Simulation summary

PET-OMAD-S (machine-learned potential) gives MoTi2N3 [P-3m1] a Hill-averaged shear modulus GH of 122.1 GPa, a Young's modulus (Voigt–Reuss–Hill average) of 320.5 GPa, a C11 of 448.5 GPa, a C12 of 153.9 GPa, a C13 of 238.6 GPa and a C33 of 405.5 GPa.
DFT (PBEsol) predicts that chalcopyrite zinc tin arsenide has an average volume per atom of 25 Å^3/atom. When ZnSnAs2 (I-42d) is measured, the volume is 25.04 Å³/atom (diffraction).
DFT (PBE) gives B2 NiAl [Pm-3m] a mean density of states in a window of roughly ±0.2 eV centred on EF of 0.423 states/eV per atom.
HSE06@PBE gives Ru4GeSi3 [R3] a calculated band gap of 0.3 eV.